Computed values

1. A-type Pr2O3, on the r2SCAN structure: r²SCAN0 (remark: 4f levels left out) theoretical band gap 6.20 eV [experimental value: optical gap 3.9 eV (at an unstated temperature, on a single crystal)]
2. tetragonal LaC2: B3LYP lattice constant a 4.009 Å, lattice constant c 6.589 Å [experimental value: a = 3.93, c = 6.57 Å (CaC2 type)]
3. CdI2-type CoBr2: RPBE spin moment of Co 2.50 μB [experimental value: ordered moment 2.8 μB (for Co, by neutron diffraction)]
4. RhSn2 in I4/mcm: r²SCAN0 volume 19.1 Å³ per atom [experimental value: volume 19.25 Å³/atom (diffraction)]
5. BaMgF4 (barium magnesium fluoride) in Cmc2_1, #36: rVV10 elastic constant C33 97.1 GPa, elastic constant C44 23.5 GPa, elastic constant C66 31.1 GPa
6. In4Se3 in Pnnm: B3LYP (remark: it relaxed far from the starting structure) theoretical least direct gap 1.40 eV [experimental value: band gap 0.64 eV (orthorhombic, direct)]
7. geikielite (MgTiO3) in R-3, #148: MS2 lattice constant a 5.051 Å, lattice constant c 13.846 Å [experimental value: a = 5.054, c = 13.898 Å (ilmenite, ceramic, hexagonal setting, X-ray diffraction)]
8. Ba5In4Te4S7 in Imm2, #44, on the r2SCAN+rVV10 structure: CAM-B3LYP theoretical least direct gap 4.59 eV [experimental value: band gap 2.13 eV (optical absorption edge)]
9. Heusler LiPd2Ge: BEEF-vdW lattice constant a 6.126 Å [experimental value: a = 6.008 Å (Heusler L21, 300 K, powder XRD)]
10. Sr2YNbO6 in P21/c: PBE0 lattice constant a 5.790 Å, lattice constant b 5.873 Å, lattice constant c 10.043 Å, cell angle β 125.01 degrees
11. orthorhombic perovskite SrPbO3: BEEF-vdW lattice constant a 6.136 Å, lattice constant b 8.518 Å, lattice constant c 5.984 Å [experimental value: a = 5.951 Å (powder X-ray diffraction, on the paper's own axes)]
12. D-type Er2S3: HSE06 (remark: 4f levels left out) theoretical band gap 2.31 eV [experimental value: band gap 2.58 eV (monoclinic, single crystal)]
13. HfMo2 intermetallic in Fd-3m, #227: r²SCANh volume 17.8 Å³ per atom [experimental value: volume 17.93 Å³/atom (diffraction)]
14. monoclinic K3YF6: PBE+D3 (remark: the highest of several in any direction) LO phonon at Γ 455 cm⁻¹
15. CaV2O6 in C2/m: PBE0 (remark: it relaxed far from the starting structure) theoretical band gap 5.38 eV
16. NbAu2 intermetallic in P6/mmm, #191: r²SCAN+rVV10 volume 17.0 Å³ per atom [experimental value: volume 16.89 Å³/atom (diffraction)]